First-principles data

PBE0@PBE run on α-quartz silica [P3_121], (0001) facet, 7.3 Å thin film finished: calculated E_g^dir = 6.328 eV [measured: bulk SiO2 (P42/mnm): optical gap 8.75 eV (single crystal, 290 K, optical absorption threshold)]
r²SCAN+D3(BJ) run on ordered In0.5Ga0.5Se [R3m], freestanding sheet, 2 monolayers (remark: doubtful) finished: valence band maximum below the vacuum level = 6.06 eV
PBE+D3(BJ) run on WMo2ReSe8 [Imm2], phosphorus-for-selenium substitution (P_Se) (site 3 of 4), doped with 12.5% phosphorus (remark: doubtful: the average over energy may be far from the value at the Fermi level itself, and can even change the other way) finished: DOS near E_F (about ±0.4 eV) = 0.304 states/eV per atom
DFT-PBEsol run on BaTl2 [P6_3/mmc], (10-10) facet, 13.6 Å thin film finished: calculated band-gap energy = 0.00 eV
DFT-PBEsol run on AcN [P63mc], Ba substituting for Ac, 1 in 18 finished: DOS near E_F (about ±0.4 eV) = 0.213 states/eV per atom
optB88-vdW run on ZrTi4N5 [Immm], (001) surface, 7.6 Å film finished: DOS near E_F (about ±0.2 eV) = 0.566 states/eV per atom
DFT-PBEsol run on SrPdPtAs2 [Cmme] finished: unit cell dimension a = 6.256 Å, b-axis length = 6.274 Å, lattice parameter c = 9.963 Å
PET-MAD-S 1.6+D3(BJ) (machine-learned potential) run on FeOCl-type hafnium nitride chloride finished: volume = 19.2 Å3/atom
DFT-PBE run on MgCd2Zn3O6, (10-10) film, about 10 Å thick ({11-20} on the underlying hexagonal axes) finished: calculated E_g^dir = 1.125 eV
PBE+D3 run on zinc indium sulfide, freestanding sheet (remark: doubtful) finished: work function = 6.56 eV
rev-vdW-DF2 run on rhombohedral Bi2Te3 [R-3m], sheet, 2 layers finished: directionally averaged hole effective mass (harmonic mean) = 0.280 m0
DFT (LDA) run on orthorhombic germanium monosulfide [Pnma] finished: volume = 19.0 Å3/atom [measured: volume 20.48 Å³/atom (diffraction)]